Calculated properties

## CsCuSe3Zr (space group Cmcm, No. 63)
r2SCAN+rVV10 results
cell volume per atom: 26.4 Å³/atom
experiment: volume 26.32 Å³/atom (153 K, diffraction)

## half-Heusler MgPtSb
r2SCAN+rVV10 results
cell volume per atom: 20.6 Å³/atom

## Hf2Ru3Si (space group P63/mmc, No. 194)
GGA-PBE results
cell volume per atom: 16.0 Å³/atom

## TlCa2SbTe4 (space group Cmmm)
LDA results
cell volume per atom: 30.8 Å³/atom

## Al3B2Y (space group P6/mmm, No. 191)
GGA-PBEsol results
cell volume per atom: 13.7 Å³/atom

## Cl6ILi (space group R-3, No. 148)
r2SCAN+rVV10 results
cell volume per atom: 24.3 Å³/atom

## NaBP2O7 (space group Aem2)
r2SCAN+rVV10 results
cell volume per atom: 14.3 Å³/atom

## NNbO3Ti (space group Imm2, No. 44)
r²SCAN results
cell volume per atom: 12.3 Å³/atom

## CdGa4Li (space group P-6m2, No. 187)
r²SCAN results
cell volume per atom: 18.6 Å³/atom

## GaIr2Zn (space group Fm-3m, No. 225)
r²SCAN results
cell volume per atom: 13.6 Å³/atom

## Hf2Re3N2 (space group I4/mmm)
r²SCAN results
cell volume per atom: 13.0 Å³/atom

## CuTl2 (space group I4/mcm)
r²SCAN results
cell volume per atom: 22.1 Å³/atom